DFT (LDA) gives wurtzite GaN [P63mc] (at 9 GPa) a volume of 10.8 Å³/atom. In the lab, GaN (P63mc) at ambient pressure shows a volume of 11.52 Å³/atom (diffraction).
PET-OMAD-S+D3(BJ) (machine-learned potential) gives Mo4Se4TeS3 [Cm] ([100] axis strained uniaxially by +2%) a volume of 18.6 Å³/atom.
DFT-PBE predicts that Ni3Ga2Sb2 [C2/m] ([100] axis strained uniaxially by +1.5%) has a volume of 17.4 Å³/atom.
r2SCAN+rVV10 predicts that CoPbH3 [Cmcm] ((010) plane strained biaxially by -1.2%) has a volume of 11.0 Å³/atom.
rev-vdW-DF2 predicts that tantalum arsenide [I4_1md] has a volume of 17.5 Å³/atom.
WC predicts that δ-HAlO2 [Pmn2_1] has a volume of 7.0 Å³/atom. As measured, HAlO2 (Pmn21) has a volume of 7.05 Å³/atom (diffraction).
PBE+D3(BJ) predicts that BiSbS3 [R3m] ([1-100] axis strained uniaxially by -3%) has a volume of 24.2 Å³/atom.
PET-OMAD-S (machine-learned potential) gives CSi15 [Amm2] a volume of 18.5 Å³/atom.
SevenNet-0 (machine-learned potential) gives full-Heusler Ni2MnSb a volume of 13.8 Å³/atom. When Ni2MnSb (Fm-3m) is measured, the volume is 13.50 Å³/atom (diffraction).
DFT-r2SCAN gives BaSrHf2O6 [P4/mmm] a volume of 14.1 Å³/atom.
DFT (LDA) predicts that Se5S [P1] ([001] axis strained uniaxially by +2%) has a volume of 22.9 Å³/atom.
DFT-PBEsol predicts that LuNi4Sn [F-43m] has a volume of 13.6 Å³/atom. In the lab, it shows a volume of 14.18 Å³/atom (diffraction).
MACE-MPA-0 (machine-learned potential) gives Cu2NF [P-4m2] (at 5 gigapascals) a volume of 11.4 Å³/atom.
WC gives RuCoPdNi [Pmmm] a volume of 12.5 Å³/atom.
DFT-PBEsol predicts that RbKS3 [Cmc2_1] has a volume of 27.5 Å³/atom.
PET-OMat-S (machine-learned potential) gives ZrPtSi2 [Pmn2_1] ((010) plane strained biaxially by +1.2%) a volume of 16.1 Å³/atom.
DFT-PBEsol gives CoAg2Cu [Ama2] ([010] axis strained uniaxially by -1%) a volume of 13.9 Å³/atom.
DFT-PBE predicts that chromium orthovanadate [Cmmm] (relaxed from Cmmm) has a volume of 9.8 Å³/atom. In the lab, CrVO4 (Cmcm) shows a volume of 11.38 Å³/atom (diffraction).
DFT-PBE predicts that Na2MgMn3O8 [R-3m] has a volume of 11.2 Å³/atom.
vdW-DF-cx gives IGZO [R3m] ((0001) plane strained biaxially by +0.8%) a volume of 12.1 Å³/atom.
DFT-PBEsol gives GaCN2 [P63/mmc] a volume of 10.8 Å³/atom.
SevenNet-l3i5 (machine-learned potential) gives LaYAl2O6 [R32] a volume of 10.8 Å³/atom.
MACE-MPA-0 (machine-learned potential) gives orthorhombic zinc germanium nitride ((001) plane strained biaxially by +4.5%) a volume of 12.7 Å³/atom. When unstrained ZnGeN2 (Pna21) is measured, the volume is 11.40 Å³/atom (diffraction).
DFT-PBE gives Bi2ScAlO6 [P4/mmm] a volume of 12.3 Å³/atom.
DFT-PBEsol predicts that TeMoO6 [P4/mbm] (at 5 gigapascals) has a volume of 12.4 Å³/atom.
PET-OMAD-S (machine-learned potential) predicts that Ba3PSb [Pmm2] has a volume of 46.2 Å³/atom.
vdW-DF predicts that Sn3PtS8 [R-3m] (+1.6% biaxial strain in the (0001) plane) has a volume of 25.8 Å³/atom.
DFT-PBE gives WMoN2 [P-3m1] ((0001) plane strained biaxially by -1%) a volume of 10.0 Å³/atom.
DFT-r2SCAN gives CoNiSi2 [Pmc2_1] a volume of 11.7 Å³/atom.
PET-MAD-S 1.6 (machine-learned potential) gives lanthanum scandate [R-3c] a volume of 13.2 Å³/atom. In the lab, LaScO3 (Pnma) shows a volume of 13.31 Å³/atom (diffraction).
MACE-MPA-0 (machine-learned potential) predicts that Mg2CdZn5O8 [Cm] has a volume of 12.9 Å³/atom.
DFT-PBE gives MgZrN2 [R-3m] a volume of 11.6 Å³/atom.